Calculations on Ca2CuO2Cl2 (CCOC) (space group I4/mmm, no. 139) (-2.4% biaxial strain in the (001) plane) with PBEsol yield a DOS near E_F (about ±0.2 eV) of 0.105 states/eV per atom, an elastic strain energy of 12.38 meV per atom and a mean in-plane stress (negative in compression) of -5.319 GPa.
With WC, we obtain for MoSi2-type ZnTi2 a DOS near E_F (about ±0.2 eV) of 0.981 states/eV per atom and a ⟨v_F⟩ of 2.753 10⁵ m/s.
Calculations on SnWTe4 (space group P3m1, no. 156) with rev-vdW-DF2 (remark: doubtful: the result may have an error that comes from the set-up or the analysis) yield a DOS near E_F (about ±0.2 eV) of 0.580 states/eV per atom.
Experimentally, Al (Fm-3m) has a shear modulus of 27.2 GPa (A1 (fcc), polycrystal), a Young's modulus of 72 GPa (fcc, 298 K), a C11 of 106.8 GPa (single crystal, 300 K) and a C12 of 61.3 GPa (cubic, single crystal, 298 K). With PBEsol, we obtain for face-centered cubic aluminium a DOS near E_F (about ±0.2 eV) of 0.384 states/eV per atom, a ⟨v_F⟩ of 14.93 10⁵ m/s, a modulus of rigidity (Hill average) of 34.90 GPa, a Hill Young's modulus E_H of 91.82 GPa, a c11 of 122.0 GPa and a c12 of 63.47 GPa.
With PBEsol, we obtain for Hf2ZrCN2 (space group P-3m1) (+1% uniaxial strain along [0001]) a DOS near E_F (about ±0.2 eV) of 0.271 states/eV per atom, an elastic strain energy of 1.423 meV per atom and an applied uniaxial stress (σ > 0 for tension) of 3.925 GPa.
With PBE, we obtain for Sn2NiAg5 (space group Pmm2, no. 25) a DOS near E_F (about ±0.2 eV) of 0.362 states/eV per atom.
With WC, we obtain for Ge4SSe2Te (space group Pmm2, no. 25) a DOS near E_F (about ±0.2 eV) of 0.009 states/eV per atom.
With PBEsol, we obtain for PbAg2Si (space group P63/mmc, no. 194) a DOS near E_F (about ±0.2 eV) of 0.344 states/eV per atom.